SnZrF6 (P2/c), sheet, 1 layer
functional: rev-vdW-DF2
electron affinity: 2.25 eV

trigonal Pt$_3$SSe$_3$Te$_2$ (P3m1), Bi replacing Se (site 3 of 3), 1 in 12
functional: optB88-vdW
density of states within about 0.4 eV of the Fermi level: 0.316 states/eV per atom

3R-MoTe2 (R3m), sheet, 3 layers
functional: LDA
cleavage energy: 0.22 J/m2

trigonal Se$_6$Sn$_2$Ti (P$\bar{3}$m1), In replacing Sn, 1 in 8
functional: PET-OMat-S (machine-learned potential)
remark: doubtful: it includes the strain energy of another functional's geometry
substitution energy: 0.39 eV

theta-Al$_2$Cu (100) surface (I4/mcm), 12.0 Å film
functional: SevenNet-l3i5 (machine-learned potential)
surface energy: 1.08 J/m2

monoclinic Pb$_2$S$_3$Sn (010) surface (P2$_1$/m), 4.2 Å film
functional: HSE06@PBE
computed band gap: 2.24 eV

rhombohedral GeI$_2$LaY (R3m)
functional: PBE+D3(BJ)
formation energy: -1.45 eV/atom

orthorhombic I$_3$PbTl (Cmcm)
functional: r2SCAN
volume: 42.2 Å³/atom
lab value: volume = 40.81 Å³/atom (diffraction)

orthorhombic BaF$_7$HSr$_3$ (Amm2)
functional: PBEsol
volume: 16.8 Å³/atom

monoclinic Cu$_3$In$_2$O$_6$Sc (010) surface (C2/m), 14.8 Å film
functional: LDA
ionization energy: 4.74 eV

hexagonal GeNa$_6$Se (P$\bar{6}$m2), neutral Na-site vacancy (9-fold site), 24-atom cell
functional: r2SCAN
density of states within about 0.4 eV of the Fermi level: 0.265 states/eV per atom

diamond cubic Si (Fd-3m), (001) surface, 8.2 Å film, hydrogen-capped
functional: r2SCAN
ionization energy: 5.30 eV

triclinic Hf$_3$N$_6$OZr$_4$ (P$\bar{1}$), close pair
functional: r2SCAN
lattice constant a: 6.421 Å
lattice constant b: 7.207 Å
lattice constant c: 8.562 Å
shortest distance between the two O atoms: 3.211 Å

Ru2GeSi (P21), (100) surface, 9.5 Å film
functional: PBEsol
mean distance to the nearest neighbour: 2.435 Å
distance between the film's outermost nuclei: 8.046 Å
shortest distance between two atoms: 2.382 Å

monoclinic Al$_2$In$_3$N$_6$Sc (Cm)
functional: PET-OMAD-S (machine-learned potential)
volume: 13.5 Å³/atom

stishovite (O$_2$Si), (100)-oriented surface, 10.5 Å film
functional: LAK
ionization energy: 9.14 eV
lab value: O2Si (amorphous): ionisation energy = 9.4 eV

monoclinic Bi$_2$Sb$_2$SeTe$_5$ (Pm)
functional: HSE06@PBE
computed smallest direct gap: 0.443 eV

Ti2NCl (P-3m1), (10-10)-oriented surface, 7.9 Å film
functional: MACE-MPA-0 (machine-learned potential)
surface energy: 0.84 J/m2

rock salt CTi (Fm$\bar{3}$m), neutral Ti-site vacancy, 32-atom cell, Ti-rich
functional: r2SCAN+rVV10
remark: doubtful: it includes the strain energy of another functional's geometry
formation energy: 9.31 eV

tetragonal CuO (101) surface (P4$_2$/mmc), 5.1 Å film
functional: WC
remark: doubtful: it includes the strain energy of another functional's geometry
surface energy: 0.67 J/m2

monoclinic CNa$_4$O$_6$Zr (100) surface (C2), 4.7 Å film
functional: PBE
surface energy: 0.52 J/m2

orthorhombic SSeZn$_2$ (010) surface (Pmc2$_1$), 20.2 Å film
functional: PBE+D3(BJ)
electron affinity: 3.94 eV

hexagonal AlB$_6$Mg$_2$ (P6/mmm), neutral interstitial N, 36-atom cell, from the pure elements
functional: r2SCAN
remark: doubtful: it includes the strain energy of another functional's geometry
formation energy: 1.42 eV

HfTaS2Te2 (P2/m), sheet, 3 layers
functional: LDA
density of states within about 0.2 eV of the Fermi level: 0.508 states/eV per atom